Calculated properties

1. wurtzite gallium antimonide (P6₃mc, No. 186), +2.4% axial strain in the [112̄0] direction: r²SCAN volume 29.2 Å³ per atom
2. GeSb2Se2Te2 (Imm2), at 2 GPa: GGA-PBEsol volume 27.3 Å³ per atom
3. MgGa5 (P-6m2): revTPSS volume 18.1 Å³ per atom
4. NbSiC₂ (P3m1, No. 156), +1% axial strain in the [112̄0] direction: PET-OMAD-S (machine-learned potential) volume 12.2 Å³ per atom
5. α-tungsten: rev-vdW-DF2 volume 15.8 Å³ per atom; vs experiment: volume 15.85 Å³/atom (diffraction)
6. Mg₃Cd₂ZnSe₆ (P1, No. 1), P1 ordering, 60% unlike pairs: SevenNet-0+D3(BJ) (machine-learned potential) volume 26.3 Å³ per atom
7. BiGaO₃ (C2/m, No. 12), +0.8% axial strain in the [001] direction: GGA-PBE volume 13.9 Å³ per atom
8. ordered Mg₀.₅Zn₀.₅O (P3m1, No. 156), P3m1 ordering, 12% unlike pairs: GGA-PBE volume 12.3 Å³ per atom